First-principles data

Fe6Ga2Al [C2/m] was studied in r2SCAN meta-GGA, where its bulk modulus B equals 156 GPa.
Ca2In2S5 [P-3m1] was studied in r2SCAN+rVV10, where its bulk modulus B equals 43 GPa.
Within r2SCAN meta-GGA, Co3H [P63/mmc] is found to have a bulk modulus B of 222 GPa.
Ti3Re2Pd [P4/mmm] was studied in r2SCAN meta-GGA, where its bulk modulus B equals 209 GPa.
Nb3SiN [Cmcm] was studied in r2SCAN meta-GGA, where its bulk modulus B equals 240 GPa.
RbAg2AsS4 [I-42m] was studied in r2SCAN+rVV10, where its bulk modulus B equals 43 GPa.
Within r2SCAN+D4, zircon-type ScPO4 [I41/amd] is found to have a bulk modulus B of 176 GPa.
Within r2SCAN meta-GGA, Cu2MnAl Heusler alloy is found to have a bulk modulus B of 132 GPa. As measured, Cu2MnAl (Fm-3m) has a bulk modulus of 109.9 GPa (300 K, from the elastic constants measured by Michelutti et al.).